Computed values

Q: What does r2SCAN meta-GGA give for Hf3Si4Zr2 (No. 14)?
A: The cell volume per atom is 18.0 Å^3/atom.

Task: estimate the r2SCAN meta-GGA result for AlNOZn (No. 26).
Answer: cell volume per atom 11.1 Å^3/atom

Q: What does r2SCAN meta-GGA give for Au3GeNa2 (No. 166)?
A: The cell volume per atom is 19.6 Å^3/atom.

Q: What does r2SCAN meta-GGA give for Ni2AlGe3 (C2221)?
A: The cell volume per atom is 14.3 Å^3/atom.

Task: estimate the GGA-PBEsol result for LuFe4P2 (P42/mnm).
Answer: cell volume per atom 11.9 Å^3/atom

Q: What does r2SCAN+U give for CdMn2O4 (No. 70)?
A: The cell volume per atom is 12.0 Å^3/atom.

Q: What does r2SCAN+rVV10 give for NaMn3Cl8 (C2/m)?
A: The cell volume per atom is 22.7 Å^3/atom.

Q: What does r2SCAN meta-GGA give for CoHo3O6 (No. 148)?
A: The cell volume per atom is 12.8 Å^3/atom.

Task: estimate the r2SCAN+rVV10 result for stannite Cu2GeHgTe4 (No. 121).
Answer: cell volume per atom 28.2 Å^3/atom

Task: estimate the r2SCAN+D4 result for Cl2La2Se (No. 166).
Answer: cell volume per atom 29.6 Å^3/atom

Q: What does r2SCAN+rVV10 give for LiO8ScW2 (No. 15)?
A: The cell volume per atom is 11.2 Å^3/atom.

Q: What does r2SCAN+rVV10 give for Ag2In2S3Te (No. 5)?
A: The cell volume per atom is 26.3 Å^3/atom.

Q: What does r2SCAN+rVV10 give for Cd3Se4TeZn2 (No. 44)?
A: The cell volume per atom is 26.8 Å^3/atom.

Q: What does r2SCAN+rVV10 give for chalcopyrite CuInSe2 (No. 122)?
A: The cell volume per atom is 24.2 Å^3/atom.
Experimentally, CuInSe2 (I-42d) has a volume of 24.24 Å³/atom (diffraction).

Task: estimate the HSE06 hybrid DFT result for B1 CaO.
Answer: cell volume per atom 13.8 Å^3/atom
Experiment gives it a volume of 13.95 Å³/atom (298 K, diffraction).

Q: What does r2SCAN+rVV10 give for CdHg4Se5 (No. 119)?
A: The cell volume per atom is 28.9 Å^3/atom.

Q: What does r2SCAN+rVV10 give for F4Hg3Se (No. 9)?
A: The cell volume per atom is 18.5 Å^3/atom.

Q: What does r2SCAN+rVV10 give for CuORb (No. 139)?
A: The cell volume per atom is 21.2 Å^3/atom.
Experiment gives it a volume of 22.04 Å³/atom (diffraction).

Task: estimate the r2SCAN meta-GGA result for Ce3Pt3Bi4 (I-43d) (no spin).
Answer: cell volume per atom 25.1 Å^3/atom

Task: estimate the r2SCAN+rVV10 result for Hf4N4Ta (No. 87).
Answer: cell volume per atom 12.4 Å^3/atom

Q: What does HSE06+D3 give for NbS4Tl3 (No. 217)?
A: The cell volume per atom is 27.0 Å^3/atom.

Task: estimate the r2SCAN meta-GGA result for NdPt2B (P6222).
Answer: cell volume per atom 17.1 Å^3/atom
When it is measured, the volume is 16.73 Å³/atom (diffraction).

Q: What does r2SCAN+rVV10 give for InLiMg2Te4 (No. 121)?
A: The cell volume per atom is 33.1 Å^3/atom.

Q: What does r2SCAN meta-GGA give for Gd6IrO12 (R-3)?
A: The cell volume per atom is 14.1 Å^3/atom.

Q: What does r2SCANh give for Ba2Mo3O10 (No. 12)?
A: The cell volume per atom is 13.4 Å^3/atom.

Task: estimate the optB86b-vdW result for LiSbSr (No. 62).
Answer: cell volume per atom 26.9 Å^3/atom
When it is measured, the volume is 27.29 Å³/atom (diffraction).

Q: What does r2SCAN meta-GGA give for perovskite GaLuO3 (No. 62)?
A: The cell volume per atom is 10.7 Å^3/atom.

Q: What does r2SCAN+rVV10 give for GeSc2Te (No. 194) (spin polarisation off)?
A: The cell volume per atom is 23.2 Å^3/atom.

Task: estimate the r2SCAN+rVV10 result for F4RbSc (No. 59).
Answer: cell volume per atom 16.1 Å^3/atom

Q: What does r2SCAN meta-GGA give for MgS4Sc2 (No. 227)?
A: The cell volume per atom is 21.6 Å^3/atom.
In experiments on MgS4Sc2 (Fd-3m), the volume is 21.43 Å³/atom (diffraction).

Q: What does r2SCAN+rVV10 give for CuIn5Te8 (No. 111)?
A: The cell volume per atom is 34.1 Å^3/atom.

Q: What does r2SCAN meta-GGA give for CuPtSr2 (No. 11)?
A: The cell volume per atom is 27.1 Å^3/atom.